LDA predicts that GaBPSb [P3m1, No. 156] (biaxially strained by -1.6% in the (10-10) plane) has a lattice parameter c of 6.125 Å, a density ρ of 5.336 g/cc, a ⟨d_NN⟩ of 2.116 Å, a shortest Sb–neighbor distance in the first coordination shell of 2.263 Å, a longest Sb bond length in the first coordination shell of 2.279 Å and an ε_zz (z normal to the (10-10) plane) of 0.675 %.
r²SCAN predicts that GeSc2Se2Te2 [I-4m2] (+2.25% uniaxial strain along [100]) has a lattice parameter c of 11.56 Å, a density ρ of 5.048 g/cc, a ⟨d_NN⟩ of 2.790 Å, a shortest Se–neighbor distance in the first coordination shell of 2.734 Å, a longest Se bond length in the first coordination shell of 2.904 Å and an average Poisson strain of -0.274 %.
PBEsol predicts that VFe2Co [P4/mmm] (-1.5% uniaxial strain along [100]) (remark: doubtful) has a lattice parameter c of 5.460 Å, a density ρ of 8.287 g/cc, a ⟨d_NN⟩ of 2.433 Å, a shortest Co–neighbor distance in the first coordination shell of 2.438 Å, a longest Co bond length in the first coordination shell of 2.883 Å and an average Poisson strain of 0.543 %.
PBE gives SmPd2Ga2 [I4/mmm, No. 139] (-0.8% [100] uniaxial strain) a lattice parameter c of 10.87 Å, a density ρ of 8.537 g/cc, a ⟨d_NN⟩ of 2.686 Å, a shortest Pd–neighbor distance in the first coordination shell of 2.538 Å, a longest Pd bond length in the first coordination shell of 2.543 Å and an average Poisson strain of 0.294 %. In the lab, unstrained SmPd2Ga2 (I4/mmm) shows a = 4.217, c = 10.414 Å (298 K, diffraction).
PBE+D3(BJ) gives MgB2H8 [P-3m1, No. 164] (remark: doubtful) a lattice parameter c of 5.667 Å.
r²SCAN predicts that WRuN [P4/nmm, No. 129] (-2.4% [100] uniaxial strain) has a lattice parameter c of 8.801 Å, a density ρ of 14.52 g/cc, a ⟨d_NN⟩ of 2.292 Å, a shortest N–neighbor distance in the first coordination shell of 2.104 Å, a longest N bond length in the first coordination shell of 2.233 Å and an average Poisson strain of 0.758 %.
LDA predicts that AgAlTe2 [I-42d] (+1.5% uniaxial strain along [100]) has a lattice parameter c of 11.95 Å, a density ρ of 5.575 g/cc, a ⟨d_NN⟩ of 2.639 Å, a shortest Ag–neighbor distance in the first coordination shell of 2.714 Å, a longest Ag bond length in the first coordination shell of 2.716 Å and an average Poisson strain of -0.600 %. In the lab, unstrained AgAlTe2 (chalcopyrite, I-42d) shows a = 6.3, c = 11.84 Å (298 K).
PBEsol gives TaNb2N3 [P-6m2, No. 187] (-2% [11-20] uniaxial strain) a lattice parameter c of 8.609 Å, a density ρ of 10.75 g/cc, a ⟨d_NN⟩ of 2.201 Å, a shortest Ta–neighbor distance in the first coordination shell of 2.200 Å, a longest Ta bond length in the first coordination shell of 2.219 Å and an average Poisson strain of 0.436 %.
PBEsol gives In7Te10 [R32, No. 155] (biaxially strained by -1.2% in the (11-20) plane) a lattice parameter c of 18.65 Å, a density ρ of 5.825 g/cc, a ⟨d_NN⟩ of 2.776 Å, a shortest In–neighbor distance in the first coordination shell of 2.736 Å, a longest In bond length in the first coordination shell of 2.865 Å and an ε_zz (z normal to the (11-20) plane) of 0.957 %. Experiment gives unstrained In7Te10 (R32) a = 14.873, c = 18.91 Å (diffraction).
PBEsol gives Al7Te10 [R32, No. 155] (biaxially strained by +1% in the (10-10) plane) a lattice parameter c of 18.06 Å, a density ρ of 4.475 g/cc, a ⟨d_NN⟩ of 2.612 Å, a shortest Al–neighbor distance in the first coordination shell of 2.565 Å, a longest Al bond length in the first coordination shell of 2.687 Å and an ε_zz (z normal to the (10-10) plane) of -0.545 %. In experiments on unstrained Al7Te10 (R32), a = 14.395, c = 17.932 Å (crystal structure determination).
PBEsol gives Ag2In4Sn [I4mm] (+1.6% biaxial strain in the (100) plane) a lattice parameter c of 31.47 Å, a density ρ of 8.160 g/cc, a ⟨d_NN⟩ of 3.009 Å, a shortest Ag–neighbor distance in the first coordination shell of 2.848 Å, a longest Ag bond length in the first coordination shell of 3.633 Å and an ε_zz (z normal to the (100) plane) of -1.879 %.
LDA gives ordered Cd0.5Zn0.5Se0.5Te0.5 [R3m, No. 160] (biaxially strained by -1.2% in the (10-10) plane) a lattice parameter c of 20.80 Å, a density ρ of 5.975 g/cc, a ⟨d_NN⟩ of 2.539 Å, a shortest Zn–neighbor distance in the first coordination shell of 2.507 Å, a longest Zn bond length in the first coordination shell of 2.573 Å and an ε_zz (z normal to the (10-10) plane) of 1.256 %.
PBEsol predicts that BaSr2Ru3O9 [P4/mmm, No. 123] (biaxially strained by +1% in the (100) plane) has a lattice parameter c of 11.95 Å, a density ρ of 6.811 g/cc, a ⟨d_NN⟩ of 2.126 Å, a shortest Sr–neighbor distance in the first coordination shell of 2.738 Å, a longest Sr bond length in the first coordination shell of 2.797 Å and an ε_zz (z normal to the (100) plane) of -0.651 %.
PBEsol gives ordered Sc0.5Al0.5N [Pna2_1, No. 33] (remark: doubtful) a lattice parameter c of 4.789 Å.
PBE gives VTaC2 [R-3m, No. 166] (biaxially strained by +2% in the (10-10) plane) a lattice parameter c of 15.19 Å, a density ρ of 10.12 g/cc, a ⟨d_NN⟩ of 2.154 Å, a shortest Ta–neighbor distance in the first coordination shell of 2.206 Å, a longest Ta bond length in the first coordination shell of 2.228 Å and an ε_zz (z normal to the (10-10) plane) of -1.107 %.
PBEsol predicts that TiN [P63/mmc] (-1% uniaxial strain along [11-20]) has a lattice parameter c of 10.51 Å, a density ρ of 5.385 g/cc, a ⟨d_NN⟩ of 2.113 Å, a shortest N–neighbor distance in the first coordination shell of 2.102 Å, a longest N bond length in the first coordination shell of 2.153 Å and an average Poisson strain of 0.195 %. In experiments on unstrained TiN (Fm-3m), the density is 5.43 g/cm³ (theoretical density).
r²SCAN predicts that NaBiZr2O6 [R3, No. 146] (biaxially strained by +1% in the (10-10) plane) has a lattice parameter c of 14.55 Å, a density ρ of 6.122 g/cc, a ⟨d_NN⟩ of 2.116 Å, a shortest Zr–neighbor distance in the first coordination shell of 2.021 Å, a longest Zr bond length in the first coordination shell of 2.237 Å and an ε_zz (z normal to the (10-10) plane) of -0.658 %.
PBEsol gives InGaTe2 [I4/mcm] (+2.4% uniaxial strain along [001]) a lattice parameter c of 6.839 Å, a density ρ of 6.361 g/cc, a ⟨d_NN⟩ of 2.855 Å and a shortest In–neighbor distance in the first coordination shell of 3.420 Å.
PBE predicts that ordered SrS0.25Se0.75 [R-3m, No. 166] (+0.5% [11-20] uniaxial strain) has a lattice parameter c of 43.19 Å, a density ρ of 4.222 g/cc, a ⟨d_NN⟩ of 3.110 Å, a shortest Sr–neighbor distance in the first coordination shell of 3.066 Å, a longest Sr bond length in the first coordination shell of 3.143 Å and an average Poisson strain of -0.128 %.
PBE gives ordered Hf0.5Zr0.5GeO4 [I-4, No. 82] (-1.5% [110] uniaxial strain) a lattice parameter c of 10.68 Å, a density ρ of 7.091 g/cc, a ⟨d_NN⟩ of 1.846 Å, a shortest Hf–neighbor distance in the first coordination shell of 2.114 Å, a longest Hf bond length in the first coordination shell of 2.279 Å and an average Poisson strain of 0.495 %.
PBEsol predicts that Ga3PAs2 [P6_3mc, No. 186] (biaxially strained by +0.8% in the (10-10) plane) has a lattice parameter c of 19.64 Å, a density ρ of 4.899 g/cc, a ⟨d_NN⟩ of 2.408 Å, a shortest P–neighbor distance in the first coordination shell of 2.381 Å, a longest P bond length in the first coordination shell of 2.404 Å and an ε_zz (z normal to the (10-10) plane) of -0.455 %.
PBE gives PbTaCSn [P3m1, No. 156] (remark: doubtful) a lattice parameter c of 8.888 Å.
PBEsol gives InGa2PBi2 [I-4m2, No. 119] (-1% [100] uniaxial strain) a lattice parameter c of 18.89 Å, a density ρ of 6.675 g/cc, a ⟨d_NN⟩ of 2.613 Å, a shortest Ga–neighbor distance in the first coordination shell of 2.472 Å, a longest Ga bond length in the first coordination shell of 2.705 Å and an average Poisson strain of 0.360 %.
PBEsol gives Ge2STe [R3m] (+1.5% biaxial strain in the (10-10) plane) a lattice parameter c of 20.00 Å, a density ρ of 5.539 g/cc, a ⟨d_NN⟩ of 2.661 Å, a shortest Ge–neighbor distance in the first coordination shell of 2.542 Å, a longest Ge bond length in the first coordination shell of 2.927 Å and an ε_zz (z normal to the (10-10) plane) of -0.987 %.